First-principles data

Crystal; Symmetry; Case; Theory; Remark; Result; measured
orthorhombic Mo1 N3 Y1; Ama2; -; r²SCAN; -; enthalpy of formation -1.1 eV per atom; -
orthorhombic Bi1 In1 S3; Pnma; -; GGA-PBEsol; -; atomic volume 24 Å^3/atom; -
RhCu3; Pmm2; -; r²SCAN; doubtful; Fermi-surface average of vF 3.772 10⁵ m/s; -
Cd6SeS3Te2; C2; +2.4% shear strain between [100] and [010]; r²SCAN; -; "total energy per atom referenced to zero strain 1.108 meV/atom; τ_shear 0.511 GPa"; -
monoclinic Al1 B2 N3; Cm; at 7.5 gigapascals; r²SCAN+rVV10; -; "lattice parameter a 5.596 Å; b 2.612 Å; c-axis length 6.890 Å; ρ_calc 3.037 g/cc; average nearest-neighbor distance ⟨dNN⟩ 1.525 Å; smallest first-neighbour distance of boron 1.464 Å"; -
orthorhombic As1 Ga3 In2 Sb4; Imm2; -; PET-OMat-S (machine-learned potential); -; K0 42 GPa; -
monoclinic Mg6 S5; C2/m; -; optB88-vdW; -; calculated Eg (direct) 1.550 eV; -
CaYSeS; R3m; -; WC; -; "density of electronic states g(E) within roughly 0.2 eV on either side of the Fermi level 0.358 states/eV per atom; Fermi-surface average of vF 6.122 10⁵ m/s"; -
La3LuO6; P3m1; at 5 GPa; r²SCAN-L; -; calculated bandgap energy 4.0 eV; -
rhombohedral Ga1 La1 Ni1 Zn1; R3m; -; PET-OMat-S (machine-learned potential); -; "G_VRH 24.88 GPa; Young's modulus E in the Hill approximation 66.93 GPa; elastic modulus C11 116.3 GPa; elastic modulus C12 68.03 GPa; elastic modulus C13 54.27 GPa; elastic modulus C33 81.27 GPa"; -
monoclinic Hg1 In4 Se1 Te2; P2/m; at 2 gigapascals; HSE; -; calculated bandgap energy 0.0 eV; -
tetragonal Ge2 Si3 Sn1; I-4m2; -; GGA-PBEsol; -; "G_VRH 45.36 GPa; Young's modulus E in the Hill approximation 113.0 GPa; elastic modulus C11 137.8 GPa; elastic modulus C12 34.55 GPa; elastic modulus C13 50.17 GPa; elastic modulus C33 118.8 GPa"; -
monoclinic Hf2 N4 Nb1 Ti1; P2/m; -; GGA-PBEsol; -; "density of electronic states g(E) within roughly 0.2 eV on either side of the Fermi level 0.383 states/eV per atom; G_VRH 176.8 GPa; Young's modulus E in the Hill approximation 441.2 GPa; ν_VRH 0.248; longitudinal sound velocity vl (polycrystalline) 7.006 km/s; transverse sound velocity vt of the polycrystalline aggregate 4.055 km/s"; -
MgZrAuZn; F-43m; -; GGA-PBEsol; -; atomic volume 18 Å^3/atom; -
orthorhombic Al1 As1 B1 Sb1; Pmm2; -; GGA-PBEsol; -; atomic volume 21 Å^3/atom; -
orthorhombic Ba2 Co1 Fe1 Mn2 P4; C222; -; HSE; -; lowest zone-centre optic mode frequency (negative when imaginary) 80.34 1/cm; -
tetragonal Au1 Cu1 Ge2 Sr1; I-4m2; -; HSE12; -; calculated bandgap energy 0.0 eV; -
tetragonal Nb1 O4 Sb1; I4₁/a; -; HSE; -; calculated bandgap energy 2.9 eV; Nb1 O4 Sb1 (Pna21): band gap = 3.12 eV (powder)
monoclinic Ba2 Ge1 O6 Pb1; P2₁; -; DD-PBE0; -; calculated bandgap energy 4.2 eV; -
tetragonal Al1 Cu2 Mg8 Zn1; P422; -1% strain applied along the [001] axis; GGA-PBEsol; -; "density of electronic states g(E) within roughly 0.4 eV on either side of the Fermi level 0.368 states/eV per atom; total energy per atom referenced to zero strain 0.580 meV/atom; uniaxial stress σ (positive in tension) -0.569 GPa"; -
chalcopyrite AgTlSe₂; -; -0.75% isotropic strain within the (100) plane; PET-OMAD-S (machine-learned potential); -; lowest zone-centre optic mode frequency (negative when imaginary) 29.99 1/cm; -
trigonal magnesium selenide; P3m1; -; r²SCAN+D3(BJ)+SOC; -; calculated bandgap energy 3.3 eV; MgSe (zincblende, F-43m): band gap = 4.0 eV
tetragonal barium zirconium oxide; I4/mcm; (001)-plane biaxial strain: +3%, cell clamped out of plane; rVV10; -; calculated Eg (direct) 2.926 eV; unstrained BaZrO3 (cubic perovskite, Pm-3m): smallest direct gap = 4.89 eV (UV-visible transmittance)
tetragonal rhenium nitride tetrachloride; I4; at 4 gigapascals; HISS; -; calculated Eg (direct) 2.314 eV; -